DFT results

We ran MN15 on C₁₂H₁₀N₂Te₂ (P1) and found that its calculated direct gap E_g,dir is 4.102 eV.
We ran WC on Ni₃Cd (I4/mmm) and found that its magnetic moment per atom is 0.24 Bohr magnetons per atom.
We ran DFT (PBEsol) on HgZn₃SSe₃ (Cm) ((001)-plane biaxial strain: +2.4%) and found that its hole conductivity effective mass (directional harmonic mean) is 0.159 m0, its E_strain is 6.677 meV/atom and its mean biaxial stress (tension positive) is 1.968 GPa.
When SrNiO₃ (P6₃mc) ((112̄0) plane strained biaxially by -2.25%, remaining dimensions unchanged) is calculated with HSE06 hybrid DFT, the average nearest-neighbour interatomic distance is 2.004 angstrom, the minimum first-shell distance around O is 1.841 angstrom and the longest O–neighbour distance in the first coordination sphere is 1.843 angstrom.
When CO₂ (R3̄m) (at 1.5 gigapascals) is calculated with HSE06+BSE, the median energy of optical transitions is 11.35 eV.
When C18H12F4 (P-1) is calculated with HSE06+D3, the volume is 10.1 Å³/atom. Experiment gives it a volume of 10.41 Å³/atom (183 K, diffraction).
We ran r2SCAN meta-GGA on CsVF₆ (F4̄3m) and found that its average nearest-neighbour interatomic distance is 1.964 angstrom and its average distance from the F site to its first coordination shell is 1.789 angstrom.
We ran DFT-LDA on InAl3AsSb3 (Amm2) and found that its volume is 27.9 Å³/atom.
We ran r2SCAN meta-GGA on B₅Al₂As₃Sb₄ (R3m) and found that its E_form is 0.29 eV atom⁻¹.
When Bi2AlS4Cl (C2/m) is calculated with r2SCAN meta-GGA, the calculated bandgap is 2.26 eV.
When CaLa₂TiP₄ (P2/m) (cell parameters taken from CaY₂TiP₄) is calculated with vdW-DF-cx, the mean density of states in a window of roughly ±0.2 eV centred on E_F is 0.228 states/eV per atom.
We ran r2SCAN meta-GGA on LuBiO₄ (I4₁/a) and found that its volume is 12.7 Å³/atom.